First-principles data

BaPPt2 (I41/amd, #141)
functional: r2SCAN+SOC
remark: doubtful: it includes the strain energy of another functional's geometry
E_form: -1.01 eV atom⁻¹

BrRhS (P3m1, #156)
functional: DFT (LDA)
E_form: -0.66 eV atom⁻¹

Cu2HgPbS3Se (Cm, #8)
functional: DFT (LDA)
remark: doubtful: it includes the strain energy of another functional's geometry
E_form: -0.27 eV atom⁻¹

CuAu-ordered CuInS2
functional: DFT (LDA)
E_form: -0.60 eV atom⁻¹
experiment: CuInS2 (I-42d): formation enthalpy -222 kJ/mol (give or take 0.034, from 902 to 1,110 K, by Knudsen-cell mass spectrometry)

Ag2BGaSe4 (Ama2, #40)
functional: DFT-HSE06
remark: doubtful: it includes the strain energy of another functional's geometry
E_form: -0.28 eV atom⁻¹

Y6CAs2S3 (C2/m)
functional: DFT-r2SCAN
E_form: -1.91 eV atom⁻¹

In3Al2Sb2As3 (Imm2)
functional: DFT-r2SCAN
E_form: -0.36 eV atom⁻¹

Cu2Ga3Sn (Cmmm, #65)
functional: DFT-PBEsol
E_form: 0.10 eV atom⁻¹

KRbNaHoF6 (P42/mmc)
functional: DFT-PBEsol
E_form: -3.20 eV atom⁻¹

Cd2CoV (P4/mmm, #123)
functional: DFT-PBEsol
E_form: 0.41 eV atom⁻¹

Ta7Ni6 (R-3m)
functional: DFT-PBEsol
E_form: -0.29 eV atom⁻¹

Al3CoNi3Pt (P4mm, #99)
functional: DFT (LDA)
E_form: -0.57 eV atom⁻¹

MgAg2Sn (P4/mmm)
functional: PET-OMAD-S (machine-learned potential)
E_form: -0.15 eV atom⁻¹

AsGaIn2P2 (Immm, #71)
functional: DFT-HSE06
remark: doubtful: it includes the strain energy of another functional's geometry
E_form: 0.00 eV atom⁻¹

AgAl2Co (Fm-3m, #225)
functional: DFT-r2SCAN
E_form: -0.12 eV atom⁻¹

AuH2RbS2 (Pm, #6)
functional: PET-OMAD-S (machine-learned potential)
E_form: -0.36 eV atom⁻¹